With GGA-PBE, we obtain for cubic HfO<sub>2</sub> a shear modulus (Hill average) of 109.7 GPa, a Young's modulus (Hill average) of 286.6 GPa, an energy relative to the P42/nmc structure of 36.56 meV/atom, a Poisson's ratio (Hill average) of 0.306 and a longitudinal speed of sound in a polycrystal of 6.096 km/s. As measured, HfO2 (P21/c) has a shear modulus of 109.2 GPa (powder, sonic resonance at room temperature). As measured, HfO2 (monoclinic, P21/c) has a Young's modulus of 240 GPa (298 K). As measured, HfO2 (phase not stated) has a Poisson's ratio of 0.2.

With GGA-PBE, we obtain for TiNbC<sub>2</sub> (#123) a density of states within about 0.2 eV of the Fermi level of 0.326 states/eV per atom, a mean Fermi velocity of 6.173 10⁵ m/s, a shear modulus (Hill average) of 208.1 GPa, a Young's modulus (Hill average) of 499.7 GPa, an elastic constant C11 of 542.7 GPa and an elastic constant C12 of 176.1 GPa.

With GGA-PBEsol, we obtain for Ta<sub>2</sub>N (#141) a density of 16.06 g/cm³, a mean distance to the nearest neighbour of 2.142 Å, a lattice constant a of 4.374 Å, a lattice constant c of 8.125 Å and a mean distance from the Ta site to its 3 nearest neighbours of 2.174 Å. In experiments on Ta2N (hexagonal), the density is 15.81 g/cm³.

With MACE-MPA-0 (machine-learned potential), we obtain for ordered YTa<sub>0.5</sub>Nb<sub>0.5</sub>O<sub>4</sub> (#5) (ε = +3% along [010], all other strain components zero) an energy relative to the unstrained cell of 6.650 meV/atom and a uniaxial stress, positive in tension of 5.298 GPa.

With HSE06+D3(BJ)-ATM, we obtain for ordered Cd<sub>0.25</sub>Zn<sub>0.75</sub>S<sub>0.5</sub>Se<sub>0.5</sub> (#156) (at 4 GPa) a calculated band gap of 1.88 eV.

Calculations on Ni<sub>8</sub>As<sub>6</sub>BiSb (#42) (uniaxial [001] strain of +3%) with GGA-PBE yield a density of states within about 0.4 eV of the Fermi level of 0.622 states/eV per atom, an energy relative to the unstrained cell of 4.074 meV/atom and a uniaxial stress, positive in tension of 2.714 GPa.

With revPBE, we obtain for MgRh6P4 (P-6m2) a density of states within about 0.4 eV of the Fermi level of 0.441 states/eV per atom.

Calculations on TaReS<sub>4</sub> (#187) with DFT-LDA yield a density of states within about 0.2 eV of the Fermi level of 0.736 states/eV per atom.

With GW (G₀W₀@LDA), we obtain for GaAl<sub>2</sub>As<sub>3</sub> (#156) a calculated band gap of 1.63 eV.

Calculations on BaBr<sub>2</sub> (#189) (lattice parameters set to BaCl<sub>2</sub> values) with HSE06@PBE yield a calculated smallest direct gap of 4.626 eV.

With PBE+U, we obtain for rock-salt NiO (+1.2% isotropic strain within the (001) plane) (remark: not the ground state; doubtful) a magnetic moment of 1.00 μB per atom.

With HSE, we obtain for TiSi<sub>2</sub>O<sub>6</sub> (#21) (at 12 GPa) a calculated band gap of 6.19 eV.

With GFN1-xTB (tight binding), we obtain for TaWTi<sub>6</sub>C<sub>8</sub> (#10) (uniaxial [010] strain of -1.5%) an energy relative to the unstrained cell of 2.562 meV/atom and a uniaxial stress, positive in tension of -6.151 GPa.

Calculations on HfTi3O8 (C222) with GFN1-xTB (tight binding) yield a volume of 10.7 Å³ per atom.

Calculations on ordered Ga<sub>0.75</sub>Al<sub>0.25</sub>As (#8) (+1% biaxial (001) strain at constant perpendicular cell length) with GGA-PBEsol (remark: without LO-TO splitting) yield a highest zone-center phonon of 348 cm⁻¹.

With r²SCAN, we obtain for B-Ta<sub>2</sub>O<sub>5</sub> (+2.4% isotropic strain within the (001) plane) a volume of 12.4 Å³ per atom. In the lab, unstrained Ta2O5 (Pmmm) shows a volume of 12.73 Å³/atom (diffraction).

Calculations on Bi2TeSe (P3m1) with GFN1-xTB (tight binding) yield an elastic constant C44 of 38.88 GPa.

Calculations on InGa3Te4 (P3m1) (-0.8% biaxial strain in the (0001) plane) with PBE+D3(BJ) yield a lattice constant a of 4.100 Å, a lattice constant c of 16.88 Å, a density of 5.639 g/cm³, a mean distance to the nearest neighbour of 2.622 Å, a shortest distance from In to its first shell of neighbours of 2.606 Å and a longest distance from In to its first shell of neighbours of 2.806 Å.

Calculations on La<sub>3</sub>GdPt<sub>4</sub>Bi<sub>4</sub> (#215) (uniaxial [001] strain of +1.5%) with r²SCAN yield a magnetic moment of 0.59 μB per atom.

Calculations on YZnNi<sub>4</sub> (#65) with MACE-MPA-0 (machine-learned potential) yield a lowest optical phonon at the zone centre (negative if imaginary) of 95.15 cm⁻¹.

Calculations on anatase (TiO<sub>2</sub>) (+1% isotropic strain within the (001) plane) with HSE yield a calculated band gap of 3.55 eV. Experimentally, unstrained TiO2 (anatase, I41/amd) has a band gap of 3.3 eV (powder, UV-vis diffuse reflectance).

With SevenNet-l3i5 (machine-learned potential), we obtain for CrGe2Se3 (Immm) a volume of 21.3 Å³ per atom.

With GGA-PBE, we obtain for ordered Hf<sub>0.5</sub>Ti<sub>0.5</sub>Si<sub>0.5</sub>Ge<sub>0.5</sub>O<sub>4</sub> (#119) a hole mass (harmonic mean over directions) of 2.483 m_e.

With GGA-PBE, we obtain for TaNb<sub>2</sub>CO<sub>2</sub> (#8) (uniaxial [010] strain of +0.5%) a longest distance from C to its first shell of neighbours of 2.291 Å and a mean transverse strain of -0.128 %.